Computed values

Calculations on a neutral interstitial oxygen atom in cesium manganese chloride (CsMnCl3) (space group Pm-3m) (periodic cell with 30 atoms) with HSE06 yield a computed maximum gap around the Fermi energy of 4.427 eV, a computed energy of the lowest unoccupied state relative to the highest occupied state of 4.427 eV, a total spin moment per cell of 0.000 μB and a largest on-site spin moment of 4.587 μB. With HISS, we obtain for a zinc substitutional on cadmium in BaCdS2 (space group Pnma) (on 1 of 8 sublattice sites) (remark: doubtful: this method may have relaxed the cell to another structure than the given one) a computed maximum gap around the Fermi energy of 3.284 eV and a computed energy of the lowest unoccupied state relative to the highest occupied state of 3.284 eV. Calculations on a germanium substitutional on phosphorus (next to 1 Al, 1 Ga and 2 In) in Al2Ga3In3P8 (space group Pmm2) (on 1 of 16 sublattice sites) with HSE06 yield a computed maximum gap around the Fermi energy of 1.363 eV and a computed energy of the lowest unoccupied state relative to the highest occupied state of 0.000 eV. Calculations on delafossite CuAlO2 (space group R-3m) with r²SCAN+rVV10 yield a computed maximum gap around the Fermi energy of 2.254 eV and a computed energy of the lowest unoccupied state relative to the highest occupied state of 2.254 eV. Calculations on a neutral Cs vacancy in CsB3H8 (space group Cmcm) (72-atom cell) with HSE06 yield a computed maximum gap around the Fermi energy of 5.132 eV, a computed energy of the lowest unoccupied state relative to the highest occupied state of 1.332 eV, a total spin moment per cell of 1 μB and a largest on-site spin moment of 0.079 μB. Calculations on an antimony substitutional on magnesium in B2GeMgO6 (space group R-3) (14.3% Sb-doped) with HSE06 yield a computed maximum gap around the Fermi energy of 4.487 eV and a computed energy of the lowest unoccupied state relative to the highest occupied state of 0.000 eV. With HSE06, we obtain for a neutral potassium-on-silver antisite defect in AgKMgSe2 (space group Cmme) (periodic cell with 30 atoms) a computed maximum gap around the Fermi energy of 2.681 eV and a computed energy of the lowest unoccupied state relative to the highest occupied state of 2.681 eV. With DD-r²SCANH, we obtain for a neutral oxygen self-interstitial in nickel metavanadate (NiV2O6) (space group C2/c) (periodic cell with 36 atoms) a computed maximum gap around the Fermi energy of 3.618 eV, a computed energy of the lowest unoccupied state relative to the highest occupied state of 3.618 eV, a total spin moment per cell of 8 μB and a largest on-site spin moment of 1.772 μB. With optPBE-vdW, we obtain for Al2GaP3 (space group P63mc) a computed maximum gap around the Fermi energy of 1.569 eV and a computed energy of the lowest unoccupied state relative to the highest occupied state of 1.569 eV. With HSE06, we obtain for Cl4Cs2O2Os (space group I4/mmm) a computed maximum gap around the Fermi energy of 3.422 eV and a computed energy of the lowest unoccupied state relative to the highest occupied state of 3.422 eV. In experiments on undoped AgF (rocksalt, Fm-3m), the band gap is 2.8 eV (indirect). Calculations on a neutral silver vacancy in silver fluoride (AgF) (space group P63/mmc) (periodic cell with 36 atoms) with HSE06 yield a computed maximum gap around the Fermi energy of 1.632 eV and a computed energy of the lowest unoccupied state relative to the highest occupied state of 0.000 eV. Measurements on undoped Ag2SO3 (P21/c) find an optical gap of 3.31 eV (powder, UV-vis diffuse reflectance). Calculations on a bismuth substitutional on sulfur in silver sulfite (Ag2SO3) (space group P21/c) (on 1 of 8 sublattice sites) with DSH yield a computed maximum gap around the Fermi energy of 2.785 eV, a computed energy of the lowest unoccupied state relative to the highest occupied state of 1.330 eV, a total spin moment per cell of 1 μB and a largest on-site spin moment of 0.251 μB. In the lab, Si0.4Ge0.6 (alloy, amorphous) shows an optical gap of 1.53 eV (film, hydrogenated (about 10 at.% H), E04 gap (absorption 10^4 cm-1), photothermal deflection spectroscopy). Calculations on a neutral silicon self-interstitial in Ge3Si2 (space group I-4m2) (periodic cell with 30 atoms) with HSE06 yield a computed maximum gap around the Fermi energy of 0.363 eV. Experimentally, undoped SrO (Fm-3m) has a band gap of 6.0 eV. Calculations on a vanadium substitutional on strontium in rock-salt strontium oxide (on 1 of 16 sublattice sites) with B1WC (remark: doubtful) yield a computed maximum gap around the Fermi energy of 2.278 eV. With HSE06, we obtain for BeTe2Zn (space group P3m1) a computed maximum gap around the Fermi energy of 2.525 eV and a computed energy of the lowest unoccupied state relative to the highest occupied state of 2.525 eV. Calculations on Ba2N3V (space group Cmce) with HSE06 yield a computed maximum gap around the Fermi energy of 2.465 eV and a computed energy of the lowest unoccupied state relative to the highest occupied state of 2.465 eV. Calculations on Na3NbS2Se2 (space group Fmm2) with LDA yield a computed maximum gap around the Fermi energy of 1.446 eV and a computed energy of the lowest unoccupied state relative to the highest occupied state of 1.446 eV. Calculations on In3AsS3 (space group P1) with vdW-DF-cx yield a computed maximum gap around the Fermi energy of 0.282 eV and a computed energy of the lowest unoccupied state relative to the highest occupied state of 0.282 eV. Calculations on a silicon substitutional on phosphorus in CsCuNaP (space group P21/m) (on 1 of 8 sublattice sites) with HSE06 (remark: doubtful) yield a computed maximum gap around the Fermi energy of 0.751 eV. With HSE06, we obtain for B2CoO6Tl (space group R-3) a computed maximum gap around the Fermi energy of 3.764 eV and a computed energy of the lowest unoccupied state relative to the highest occupied state of 3.764 eV. Experiment gives undoped MgSiP2 (I-42d) a band gap of 2.2 eV. Calculations on a rhenium substitutional on magnesium in chalcopyrite magnesium silicon phosphide (on 1 of 16 sublattice sites) with DD-r²SCANH (remark: doubtful) yield a computed maximum gap around the Fermi energy of 0.802 eV and a computed energy of the lowest unoccupied state relative to the highest occupied state of 0.802 eV. Calculations on Mg6NO14W3 (space group Cm) (intermediate pair configuration) with PBE0 yield a computed maximum gap around the Fermi energy of 3.895 eV and a computed energy of the lowest unoccupied state relative to the highest occupied state of 3.895 eV. Calculations on a neutral interstitial lithium atom in Cd8SeTe7 (space group Fmm2) (periodic cell with 32 atoms) with AM05 yield a computed maximum gap around the Fermi energy of 0.659 eV and a computed energy of the lowest unoccupied state relative to the highest occupied state of 0.000 eV. Experiment gives GaP (P63mc) a band gap of 2.19 eV (nanostructure, film, 10 K, photoluminescence excitation). Calculations on a selenium substitutional on gallium in wurtzite gallium phosphide (6.25% Se-doped) with HSE06 (remark: doubtful) yield a computed maximum gap around the Fermi energy of 0.578 eV.